Computed values

Formula  Symmetry  System  measured  Functional  Result
Cu2O  Pn-3m  neutral H interstitial, 24-atom cell  -  GGA-PBE  maximum spin magnetic moment on a single atom 0.151 Bohr magnetons
cesium copper silver oxide (Cs$_6$CuAgO$_2$)  #187  -  -  r²SCAN  cell volume per atom 40 Å3/atom
spinel CuCo$_2$S$_4$  -  -  volume = 15.14 Å³/atom (diffraction)  r²SCAN  cell volume per atom 15 Å3/atom
Al$_2$NP  #160  S atom occupying a P lattice site (S$_\text{P}$), 1 in 7  -  PET-OMAD-S (machine-learned potential)  substitutional energy -1.2 eV